[HSE06+D3] 2H-WS2 [P63/mmc], +2.25% [0001]/[1-100] shear strain: calculated bandgap energy = 1.7 eV [expt.: unstrained WS2 (2H, P63/mmc): band gap = 1.3 eV (bulk)]
[DFT (r2SCAN)] La2Ag3Cu [Cm]: average distance from the Cu site to its 10 nearest neighbors = 3.077 Å
[OFR2] orthorhombic W2IrPt [Cmmm]: D(E) averaged from about 0.2 eV below to about 0.2 eV above EF = 0.583 states/eV per atom, average band velocity magnitude at EF = 4.833 10⁵ m/s
[hybrid DFT (HSE06)] tetragonal RbK2WS4 [I-42m]: average volume per atom = 30 Å^3/atom
[DFT (PBEsol)] Zn4SSe3 [I-42m], +2% uniaxial strain along [001], other dimensions held: lowest zone-centre optic mode frequency (negative when imaginary) = 73.21 cm-1, one-third of the trace of the high-frequency dielectric tensor = 7.129, static refractive index n(0) averaged over directions = 2.670
[hybrid DFT (HSE06)] tetragonal Ti4Pd [I4/mmm]: calculated bandgap energy = 0.0 eV
[SevenNet-0 (machine-learned potential)] trigonal HgAlSI [P3m1] (remark: doubtful: it relaxed to a cell whose proportions differ from the given one's by over 8%): average volume per atom = 39 Å^3/atom
[SevenNet-0 (machine-learned potential)] orthorhombic In3BAl2Sb6 [Pmm2]: Debye temperature from elastic constants = 163.3 K
[rSCAN] BaPdH2 [R-3m]: calculated direct gap Eg,dir = 1.184 eV
[r2SCAN+D3(BJ)-ATM] monoclinic ZrTiS4Br4 [C2]: calculated bandgap energy = 1.3 eV
[hybrid DFT (HSE06)] monoclinic Na2AuCoO4 [Cm], biaxially strained by +1.5% in the (100) plane: longest Na–neighbour distance in the first coordination sphere = 2.652 Å, strain perpendicular to the (100) plane = -0.193 %
[PET-OMAD-S (machine-learned potential)] trigonal In2B4As3Bi3 [P3m1]: elastic constant C44 = 25.56 GPa, Hill-averaged Poisson ratio = 0.294, polycrystalline longitudinal sound velocity = 3.914 km/s, polycrystalline transverse sound velocity = 2.114 km/s, Debye temperature from elastic constants = 252.1 K
[MS-PBEl] tetragonal Mg2CdZn2Se5 [I-4m2]: harmonic average of the effective mass of holes over crystal directions = 0.400 m_0
[optB88-vdW] A15 Ti3Ir [Pm-3n]: average volume per atom = 16 Å^3/atom [expt.: volume = 15.71 Å³/atom (diffraction)]
[SevenNet-0 (machine-learned potential)] TiNbGa6 [P4/mmm]: average volume per atom = 16 Å^3/atom
[HSE06+D3] monoclinic LuSbBr6 [C2]: average distance from the Br site to its 2 nearest neighbors = 2.780 Å
[DFT (PBEsol)] BaGa2Se4 [I4/m]: me* = 0.64 m_0
[rVV10] monoclinic ordered SnS1.25Se0.75 [Pm]: formation energy per atom = -0.4 eV per atom
[DFT (PBEsol)] rhombohedral YCuSe2 [R-3m]: static dielectric constant = 11
[r2SCAN+D3(BJ)] triclinic Hg3Sb2Cl2 [P-1]: average volume per atom = 33 Å^3/atom
[BLYP] A15 V3Au [Pm-3n] (remark: without LO-TO splitting): highest-frequency Γ mode without LO–TO splitting = 217 cm-1
[DFT-LDA] BN [F-43m], -1% biaxial strain in the (111) plane: elastic strain energy = 4.064 meV atom⁻¹, avg. in-plane stress (+ = tension) = -11.58 GPa
[DFT (PBEsol)] tetragonal ZnAu2Al [P4/mmm], in the unit cell of MgAu2Al: basal-plane ρλ = 9.965 10⁻¹⁶ Ω m², ρλ along the c-axis = 9.228 10⁻¹⁶ Ω m²
[PET-OMat-S (machine-learned potential)] tetragonal LuMgTi4Co6 [I4/mmm] (remark: without LO-TO splitting): highest-frequency Γ mode without LO–TO splitting = 302 cm-1
[DFT (r2SCAN)] Sc2Zn3Al [Cm]: intrinsic resistivity at 300 K = 33 micro-ohm cm
[BLYP] tetragonal Li2MnSnSe4 [I-4], biaxially strained by -3% in the (001) plane: magnetization M = 0.0 μ_B/atom
[HSE06+BSE] rhombohedral LiGeNO [R3m]: Eb (lowest direct exciton) = 0.429 eV, optical gap (lowest bright exciton) = 3.688 eV, refractive index at λ = 589 nm from the Bethe–Salpeter equation = 2.060
[DFT (r2SCAN)] orthorhombic ordered Be2Zr0.5Ti0.5 [Immm], biaxially strained by +1% in the (001) plane: lowest zone-centre optic mode frequency (negative when imaginary) = 82.46 cm-1
[DFT (PBEsol)] tetragonal ZrPbO4 [I-4m2] (remark: doubtful): harmonic average of the effective mass of holes over crystal directions = 3.559 m_0
[DFT (PBEsol)] tetragonal PbCdSn2Sb4 [I-4], biaxially strained by +0.8% in the (001) plane: calculated bandgap energy = 0.0 eV
[DD-RSH-CAM] tetragonal NaAlSe2 [I4/mcm]: calculated bandgap energy = 3.8 eV
[DFT (PBEsol)] cubic Rb2CdZnF6 [Fm-3m]: K0 = 71 GPa